{"compound": "wurtzite boron phosphide", "system": "+2.4% isotropic strain within the (11-20) plane", "method": "PBE+rVV10L", "volume per atom [Å3/atom]": 12, "experimental value": "unstrained BP (F-43m): volume = 11.68 Å³/atom (diffraction)"}
{"compound": "Al₃PAsSb", "space_group": "Imm2, no. 44", "method": "PBEsol", "frequency of the lowest Γ-point optical mode (negative values denote imaginary frequencies) [1/cm]": 68.60}
{"compound": "CoAgAl2", "space_group": "Fm-3m", "method": "r2SCAN", "single-crystal elastic constant C44 [GPa]": 84.68, "polarization-averaged intraband plasma energy [eV]": 6.052, "⟨ρλ⟩ (orientational average) [10⁻¹⁶ Ω m²]": 8.422, "ν_VRH": 0.353, "longitudinal wave velocity of the polycrystalline aggregate [km s⁻¹]": 5.635, "isotropic aggregate V_S [km s⁻¹]": 2.683}
{"compound": "NbAlC", "space_group": "P4/nmm, no. 129", "method": "SevenNet-0 (machine-learned potential)", "remark": "without LO-TO splitting", "highest Γ-point phonon frequency [1/cm]": 509}
{"compound": "rhombohedral aluminum fluoride", "method": "PBE", "volume per atom [Å3/atom]": 12, "experimental value": "volume = 10.90 Å³/atom (diffraction)"}
{"compound": "C14 ZrOs₂", "method": "PBEsol", "single-crystal elastic constant C33 [GPa]": 424.4, "single-crystal elastic constant C44 [GPa]": 81.14, "ν_VRH": 0.349, "longitudinal wave velocity of the polycrystalline aggregate [km s⁻¹]": 5.144, "isotropic aggregate V_S [km s⁻¹]": 2.480, "Debye temperature Θ_D from the average sound velocity [K]": 326.1, "experimental value": "Debye temperature = 346 K (polycrystal, calorimetric, low-temperature heat capacity)"}
{"compound": "TaTiC", "space_group": "P3m1", "system": "on the lattice of TaVC", "method": "PBEsol", "basal-plane resistivity scaling figure of merit (ρ_0λ) [10⁻¹⁶ Ω m²]": 7.614, "product of resistivity and electron mean free path along the c direction [10⁻¹⁶ Ω m²]": 8.982}
{"compound": "rock salt lutetium monosulfide", "space_group": "Fm-3m, no. 225", "method": "r2SCAN", "λ_e-ph": 0.894, "electronic MFP λ_e (T = 300 K) [nm]": 3.538}
{"compound": "Al₂GaN₃", "space_group": "I4/mmm, no. 139", "method": "PBE", "volume per atom [Å3/atom]": 9}
{"compound": "HfTi3C4", "space_group": "P4/mmm", "method": "PBEsol", "density of states N(E) averaged over approximately E_F ± 0.2 eV [states/eV per atom]": 0.152, "G_Hill [GPa]": 187.0, "Hill-averaged Young's modulus [GPa]": 451.6, "single-crystal elastic constant C11 [GPa]": 500.0, "single-crystal elastic constant C12 [GPa]": 155.1, "single-crystal elastic constant C13 [GPa]": 113.0}
{"compound": "B₂AsSb", "space_group": "P-4m2, no. 115", "system": "-1.5% isotropic strain within the (001) plane", "method": "LDA", "E_strain [meV per atom]": 6.173, "average of the two in-plane principal stresses (tension taken as positive) [GPa]": -4.233}
{"compound": "TiTaCu₂", "space_group": "Pmmm, no. 47", "method": "PBE", "density of states N(E) averaged over approximately E_F ± 0.2 eV [states/eV per atom]": 1.014, "mean Fermi velocity ⟨v_F⟩ [10⁵ m/s]": 3.779, "polarization-averaged intraband plasma energy [eV]": 6.156, "⟨ρλ⟩ (orientational average) [10⁻¹⁶ Ω m²]": 6.652}
{"compound": "YSeH", "space_group": "P-6m2, no. 187", "system": "[11-20] axis strained uniaxially by +2.4%", "method": "PBEsol on HSE06 bands+SOC", "μ_n (directional avg., T = 300 K) [cm²/(V s)]": 353.5, "longitudinal electron mobility (parallel to stress, 300 K) [cm²/(V s)]": 421.3, "mean electron mobility transverse to the applied stress at room temperature [cm²/(V s)]": 319.7, "direction-averaged hole drift mobility at room temperature [cm²/(V s)]": 421.3, "300 K mobility of holes in the loading direction [cm²/(V s)]": 561.2, "average hole mobility perpendicular to the stress at room temperature [cm²/(V s)]": 351.4}
{"compound": "IrSn", "space_group": "P6₃/mmc, no. 194", "system": "lattice parameters set to AuSn values", "method": "revPBE", "density of states N(E) averaged over approximately E_F ± 0.2 eV [states/eV per atom]": 0.876, "mean Fermi velocity ⟨v_F⟩ [10⁵ m/s]": 3.884, "largest on-site spin moment [μB]": 0.000}
{"compound": "Nb2InC MAX phase", "space_group": "P63/mmc", "method": "PBE", "density of states N(E) averaged over approximately E_F ± 0.2 eV [states/eV per atom]": 0.441}
{"compound": "ZrHfCN", "space_group": "P4/mmm, no. 123", "system": "lattice parameters set to TiHfCN values", "method": "PBE+SOC", "density of states N(E) averaged over approximately E_F ± 0.2 eV [states/eV per atom]": 0.217, "mean Fermi velocity ⟨v_F⟩ [10⁵ m/s]": 8.843}
{"compound": "NaCl-type calcium selenide", "system": "under 2 GPa pressure", "method": "PBEsol", "hole effective mass (harmonic mean over directions) [mₑ]": 0.365, "G_Hill [GPa]": 37.65, "Hill-averaged Young's modulus [GPa]": 93.52, "single-crystal elastic constant C11 [GPa]": 139.5, "single-crystal elastic constant C12 [GPa]": 20.85}
{"compound": "A15 Nb3Ga", "space_group": "Pm-3n", "method": "PBEsol", "volume per atom [Å3/atom]": 17, "experimental value": "volume = 17.21 Å³/atom (diffraction)"}
{"compound": "theta-Al₂Cu", "method": "LDA", "density of states N(E) averaged over approximately E_F ± 0.2 eV [states/eV per atom]": 0.330}
{"compound": "AlHfC₂", "space_group": "P-6m2, no. 187", "method": "PBEsol", "frequency of the lowest Γ-point optical mode (negative values denote imaginary frequencies) [1/cm]": 198.1, "phonon-limited basal-plane resistivity at room temperature [micro-ohm cm]": 60.26, "phonon resistivity ρ_ph parallel to c at room temperature [micro-ohm cm]": 13.62, "electronic MFP λ_e (T = 300 K) [nm]": 3.471}
{"compound": "L12 Ag₃Mg", "method": "r2SCAN", "mean Fermi velocity ⟨v_F⟩ [10⁵ m/s]": 13.47, "polarization-averaged intraband plasma energy [eV]": 8.980, "⟨ρλ⟩ (orientational average) [10⁻¹⁶ Ω m²]": 8.594}
{"compound": "fcc Ir", "space_group": "Fm-3m", "system": "at 7.5 GPa", "method": "r2SCAN", "calculated bandgap [eV]": 0.0, "experimental value": "Ir (fcc, Fm-3m) at ambient pressure: band gap = 0 eV (a metal, no gap)"}
{"compound": "diamond cubic tin", "system": "+0.5% isotropic strain within the (001) plane", "method": "PBEsol", "bulk modulus [GPa]": 41, "experimental value": "unstrained Sn (Fd-3m): bulk modulus = 42.5 GPa (semiconducting form)"}
{"compound": "H2CdO2", "space_group": "P-3m1", "system": "-0.8% biaxial strain in the (0001) plane", "method": "PBE+D3(BJ)", "volume per atom [Å3/atom]": 10, "experimental value": "unstrained H2CdO2 (Cm): volume = 9.85 Å³/atom (diffraction)"}